Q: What does GGA-PBE give for ZrWGa6 intermetallic [C2/m, No. 12] (+2% isotropic strain within the (010) plane)?
A: The V/N is 17 Å^3/atom.

Task: estimate the GGA-PBE result for MoCoNiSi6 (molybdenum cobalt nickel silicide) [Imm2, No. 44].
Answer: V/N 14 Å^3/atom

Q: What does r²SCAN give for IrCo2Si6 (iridium cobalt silicide) [P-3m1, No. 164]?
A: The V/N is 13 Å^3/atom.

Q: What does GGA-PBE give for Ag2AuSn intermetallic [Fm-3m, No. 225]?
A: The V/N is 20 Å^3/atom.

Q: What does PET-OMat-S (machine-learned potential) give for CdMnS2 (cadmium manganese sulfide) [C2/m, No. 12] (+1% isotropic strain within the (001) plane)?
A: The V/N is 20 Å^3/atom.

Q: What does MACE-MPA-0 (machine-learned potential) give for Cu2CoSn intermetallic [Fm-3m, No. 225]?
A: The V/N is 14 Å^3/atom.

Q: What does rigid-ion Morse (force field) give for MgZnSn2O6 [R3] (+1% biaxial strain in the (0001) plane)?
A: The V/N is 11 Å^3/atom.

Task: estimate the CHGNet 0.3.0 (machine-learned potential) result for Be5Pt intermetallic [F-43m, No. 216].
Answer: V/N 9 Å^3/atom

Q: What does GGA-PBE give for Mo3FeN4 [P2/m]?
A: The V/N is 10 Å^3/atom.

Task: estimate the GGA-PBE result for Sc2Ni2Sn intermetallic [P4/mbm, No. 127] (under uniaxial strain of +0.75% in the [001] direction).
Answer: V/N 17 Å^3/atom
As measured, unstrained Sc2Ni2Sn (P4/mbm) has a volume of 17.00 Å³/atom (diffraction).

Task: estimate the GGA-PBEsol result for tetragonal BaO3Ti [P4mm, No. 99] (under uniaxial strain of +1% in the [100] direction).
Answer: V/N 13 Å^3/atom
Experimentally, unstrained BaO3Ti (P4mm) has a volume of 12.81 Å³/atom (298 K, diffraction).

Q: What does MACE-MPA-0 (machine-learned potential) give for PbTe (lead telluride) [P6_3/mmc, No. 194]?
A: The V/N is 45 Å^3/atom.
Experiment gives PbTe (Fm-3m) a volume of 33.36 Å³/atom (120 K, diffraction).

Q: What does GGA-PBE give for ZrTi3O8 [C222] (+1% uniaxial strain along [010])?
A: The V/N is 12 Å^3/atom.

Task: estimate the GGA-PBE result for HfTiO4 [I-4m2].
Answer: V/N 13 Å^3/atom

Q: What does AM05 give for Sr2HfRuO6 (strontium hafnium ruthenium oxide) [I4/m, No. 87]?
A: The V/N is 13 Å^3/atom.

Task: estimate the GFN1-xTB (tight binding) result for AsGa3N4 [P3m1, No. 156].
Answer: V/N 13 Å^3/atom

Task: estimate the LDA result for InGaPSb [Pmm2].
Answer: V/N 26 Å^3/atom

Task: estimate the SevenNet-l3i5 (machine-learned potential) result for In3GaN2As2 [R3m].
Answer: V/N 21 Å^3/atom

Q: What does rev-vdW-DF2 give for Rb4PtPdF12 [R-3m] (-0.8% biaxial strain in the (0001) plane)?
A: The V/N is 17 Å^3/atom.

Task: estimate the PET-MAD-S 1.6 (machine-learned potential) result for In6GaAlN8 (indium gallium aluminum nitride) [Pm, No. 6].
Answer: V/N 14 Å^3/atom

Task: estimate the PET-OMAD-S (machine-learned potential) result for rock-salt TaC [Fm-3m] (at 10 GPa).
Answer: V/N 11 Å^3/atom
When TaC (Fm-3m) at ambient pressure is measured, the volume is 11.04 Å³/atom (diffraction).

Task: estimate the SevenNet-l3i5+D3(BJ) (machine-learned potential) result for Sr2ZrSnO6 (strontium zirconium tin oxide) [P4mm, No. 99].
Answer: V/N 14 Å^3/atom

Q: What does r²SCAN give for HgS2Se2Zn3 [Cm, No. 8] (under uniaxial strain of +1.5% in the [100] direction)?
A: The V/N is 23 Å^3/atom.

Task: estimate the PET-OMAD-S (machine-learned potential) result for GeO8Si3 [C2, No. 5] (under uniaxial strain of -2% in the [001] direction).
Answer: V/N 14 Å^3/atom

Task: estimate the GGA-PBEsol result for TaSi4C5 [Imm2].
Answer: V/N 11 Å^3/atom

Q: What does PET-OMat-S (machine-learned potential) give for Hg4S2SeTe [P1, No. 1] (ordered Cm structure with 54% unlike-atom pairs)?
A: The V/N is 30 Å^3/atom.

Q: What does MACE-MPA-0 (machine-learned potential) give for InGa2Al3N6 [Cm] (at 16 GPa)?
A: The V/N is 11 Å^3/atom.

Q: What does GGA-PBEsol give for MgZn4O5 [P3m1] (+1% biaxial strain in the (0001) plane)?
A: The V/N is 12 Å^3/atom.

Q: What does PW91 give for LuAuSn [F-43m] (at 3 GPa)?
A: The V/N is 24 Å^3/atom.
As measured, LuAuSn (F-43m) at ambient pressure has a volume of 23.58 Å³/atom (diffraction).

Q: What does LDA give for Co2GeSi [P2_1, No. 4]?
A: The V/N is 11 Å^3/atom.

Q: What does EAM (force field) give for Fe2Co3Au3 intermetallic [Pmmm, No. 47]?
A: The V/N is 13 Å^3/atom.

Q: What does Stillinger-Weber (force field) give for wurtzite CdS [P6_3mc, No. 186] (+1% isotropic strain within the (0001) plane)?
A: The V/N is 25 Å^3/atom.
Experimentally, unstrained CdS (P63mc) has a volume of 25.12 Å³/atom (diffraction).